Simulation summary

[MACE-MPA-0+D3(BJ) (machine-learned potential)] SnSiO4 (space group P21) (remark: without LO-TO splitting): ω_max(Γ) = 1041 1/cm
[optB88-vdW] ordered GeS0.5Se0.5 (space group No. 166) (remark: without LO-TO splitting): ω_max(Γ) = 193 1/cm
[PBEsol] Ti2NBr (space group No. 187), +2% biaxial (0001) strain at constant perpendicular cell length (remark: without LO-TO splitting): ω_max(Γ) = 409 1/cm
[PBE] InP (space group P63mc), on the lattice of InAs (remark: without LO-TO splitting): ω_max(Γ) = 269 1/cm [experiment: unstrained InP (zinc blende, F-43m): highest zone-centre phonon = 305 cm⁻¹ (single crystal, 300 K, Raman scattering)]